Calculated properties

Within r²SCAN+D3(BJ)-ATM, KF2 (R-3m, rhombohedral) is found to have a static relative permittivity of 6.9.
Y3Zr3Sb2As4 (P-1) was studied in HSE06 hybrid DFT, where its mean atomic volume equals 23.5 A^3/atom.
Within HSE06 hybrid DFT, WNb3 (Pm-3n, cubic) is found to have a min. optical phonon freq. at Γ (imag. as negative) of 86.84 cm-1.
ordered LiMg0.5Zn0.5H3 (R3, rhombohedral) was studied in HISS, where its electron band mass equals 0.41 m₀.
As measured, CuWO4 (P-1) has a highest zone-centre phonon of 905.9 cm⁻¹ (single crystal, Raman scattering). monoclinic wolframite-type CuWO4 (P2/c) was studied in r2SCAN meta-GGA (remark: not the ground state; without LO-TO splitting), where its maximum zone-center phonon frequency (no LO-TO splitting) equals 911 cm-1.
Experiment gives CaIn2O4 (orthorhombic, Pnma) a band gap of 3.88 eV (powder, diffuse reflectance). Within HSE06 hybrid DFT, calcium indium oxide (CaIn2O4) (Cmcm, orthorhombic) is found to have a computed band gap of 3.18 eV.
PtRh2Ru (I-4m2, tetragonal) ([001] axis strained uniaxially by +1.5%) was studied in r2SCAN meta-GGA, where its lattice constant a equals 3.799 Å, its c-axis lattice parameter equals 7.818 Å, its D_calc equals 14.78 g/cm3, its average nearest-neighbor distance ⟨dNN⟩ equals 2.686 Å, its shortest center-to-vertex distance in the Rh coordination polyhedron equals 2.686 Å and its maximum first-shell bond length around rhodium equals 2.725 Å.
Measurements on unstrained RuB2 (Pmmn) find a band gap of 0 eV (a metal, no gap). Within HSE12, orthorhombic ruthenium diboride ((010)-plane biaxial strain: -0.5%) is found to have a computed band gap of 0.00 eV.